## cubic BP, -0.5% uniaxial deformation along [110]
PET-MAD-S 1.6 (machine-learned potential) results
mean lattice thermal conductivity at 300 K: 473.0 W/(m K)
mean lattice thermal conductivity at 300 K with a single isotope of each element: 521.9 W/(m K)
measured: unstrained BP (F-43m): thermal conductivity 490 W/(m K) (295 K, time-domain thermoreflectance)

## spinel Mg2SiO4
PET-OMAD-S (machine-learned potential) results
mean lattice thermal conductivity at 300 K: 30.39 W/(m K)
mean lattice thermal conductivity at 300 K with a single isotope of each element: 31.22 W/(m K)
measured: Mg2SiO4 (forsterite, Pnma): thermal conductivity 3 W/(m K) (ceramic, 298 K)

## wurtzite GaN (P63mc), at 12 GPa
PET-MAD-S 1.6 (machine-learned potential) results
mean lattice thermal conductivity at 300 K: 285.5 W/(m K)
lattice thermal conductivity across the c axis at 300 K: 275.8 W/(m K)
lattice thermal conductivity along the c axis at 300 K: 304.9 W/(m K)
mean lattice thermal conductivity at 300 K with a single isotope of each element: 380.3 W/(m K)
measured: GaN (P63mc): thermal conductivity 2 W/(cm K) (single crystal, 1e+18 carriers per cm³, in the basal plane, 298 K, n-type, laser flash); GaN (P63mc) at ambient pressure: thermal conductivity 200 W/(m K) (along c); GaN (hexagonal, P63mc) at ambient pressure: thermal conductivity 210 W/(m K)

## half-Heusler ScPtSb
PET-OMAD-S (machine-learned potential) results
mean lattice thermal conductivity at 300 K: 12.47 W/(m K)
mean lattice thermal conductivity at 300 K with a single isotope of each element: 12.54 W/(m K)